First-principles data

Task: estimate the DFT-PBEsol result for Al$_{2}$GaScN$_{4}$ (space group R3m) (+0.75% biaxial strain in the (0001) plane).
Answer: V/N 12 Å^3/atom

Q: What does rVV10 give for AlGa$_{7}$S$_{8}$ (space group P3m1) (+0.5% uniaxial strain along [11-20])?
A: The V/N is 22 Å^3/atom.

Task: estimate the rev-vdW-DF2 result for N (space group Immm) (remark: doubtful: two programs disagree under rev-vdW-DF2).
Answer: V/N 21 Å^3/atom

Task: estimate the LAK result for Ta2PtPd (space group Cmmm) (+1.5% biaxial strain in the (001) plane).
Answer: V/N 17 Å^3/atom

Task: estimate the DFT-HSE06 result for Ni$_{2}$Nb$_{3}$Ta (space group Amm2) (-2.4% biaxial strain in the (100) plane).
Answer: V/N 15 Å^3/atom

Task: estimate the WC result for Hf3NbC4 (space group P4/mmm).
Answer: V/N 12 Å^3/atom

Task: estimate the DFT (LDA) result for CdSe (space group Fm$\bar{3}$m).
Answer: V/N 21 Å^3/atom
Measurements on CdSe (P63mc) find a volume of 28.05 Å³/atom (diffraction).

Q: What does r2SCAN+rVV10 give for Pt$_{2}$RuV (space group P4/mmm) (remark: doubtful)?
A: The V/N is 14 Å^3/atom.